hexagonal close-packed Nb | ADP (force field) (remark: doubtful: it relaxed to a cell whose proportions differ from the given one's by over 8%) | V/N: 17.2 Å^3/atom [lab value: Nb (Im-3m): volume = 18.07 Å³/atom (diffraction)]
LuO6Y3 in R3, +1.2% equibiaxial strain in (0001) | MACE-MPA-0 (machine-learned potential) | V/N: 14.8 Å^3/atom
O2Si in P6_522, -0.75% uniaxial strain parallel to [0001] | PET-MAD-S 1.6 (machine-learned potential) | V/N: 17.9 Å^3/atom [lab value: unstrained O2Si (P3121): volume = 12.56 Å³/atom (diffraction)]
2H beta-GaSe, pressurized to 1.5 GPa | PET-OMAD-S+D3(BJ) (machine-learned potential) | V/N: 22.2 Å^3/atom [lab value: GaSe (P63/mmc) at ambient pressure: volume = 24.24 Å³/atom (diffraction)]
HfMoN2 in P-6m2, pressurized to 12 GPa | MACE-MPA-0 (machine-learned potential) | V/N: 10.6 Å^3/atom
GaInN2 in R3m, -1.2% equibiaxial strain in (0001) | PET-MAD-S 1.6 (machine-learned potential) | V/N: 13.2 Å^3/atom
B2NbO8Ta in I-4m2, +1% uniaxial strain parallel to [110] | DFT (LDA) | V/N: 8.7 Å^3/atom
BBe2F2NaO3 in R32, pressurized to 5 GPa | DFT-r2SCAN | V/N: 8.6 Å^3/atom [lab value: BBe2F2NaO3 (C2) at ambient pressure: volume = 10.66 Å³/atom (diffraction)]
Ca6Fe4Sb13Tb in P4/m | DFT-PBE | V/N: 24.6 Å^3/atom
half-Heusler BiPtY | DFT (LDA) | V/N: 24.1 Å^3/atom
Pb3HfSn2S9 in Cmmm | DFT-r2SCAN | V/N: 25.2 Å^3/atom
Ge2N8SiSn3 in Pm, -2% equibiaxial strain in (001) | PET-OMat-S (machine-learned potential) | V/N: 14.2 Å^3/atom
CaMoO6Sr2 in Fm-3m | DFT-PBEsol | V/N: 13.9 Å^3/atom [lab value: CaMoO6Sr2 (P21/c): volume = 13.79 Å³/atom (diffraction)]
tetragonal InTe in I4/mcm, at 2 GPa | SevenNet-l3i5 (machine-learned potential) | V/N: 30.7 Å^3/atom [lab value: InTe (Fm-3m) at ambient pressure: volume = 29.22 Å³/atom (diffraction)]
Ge2Mg3O7 in Cmc2_1 | DFT-PBEsol | V/N: 9.6 Å^3/atom
GaSbTi6 in P-6m2, pressurized to 7.5 GPa | DFT-PBE | V/N: 16.2 Å^3/atom
Hf2ZrTiO8 in P2, -0.8% uniaxial strain along [001] | DFT-PBE | V/N: 13.6 Å^3/atom
Cd2MgO4Sn in P4mm, pressurized to 10 GPa | DFT-PBE | V/N: 13.0 Å^3/atom
AlGe2S5Sb in P3m1 | DFT (LDA) | V/N: 19.3 Å^3/atom
NTi in P6_3/mmc, +2% uniaxial strain parallel to [11-20] | GFN1-xTB (tight binding) | V/N: 9.9 Å^3/atom [lab value: unstrained NTi (Fm-3m): volume = 9.51 Å³/atom (diffraction)]
Al2GaSb3 in P3m1 | DFT-PBE | V/N: 30.2 Å^3/atom
Li2Rb2Se3Te in P3m1, pressurized to 0.5 GPa | PBE+D3(BJ) | V/N: 30.2 Å^3/atom
CuS in P42/mmc | DFT (LDA) | V/N: 17.1 Å^3/atom [lab value: CuS (P63/mmc): volume = 16.96 Å³/atom (295 K, diffraction)]
CdMg4Se5 in R3m | DFT-r2SCAN | V/N: 26.7 Å^3/atom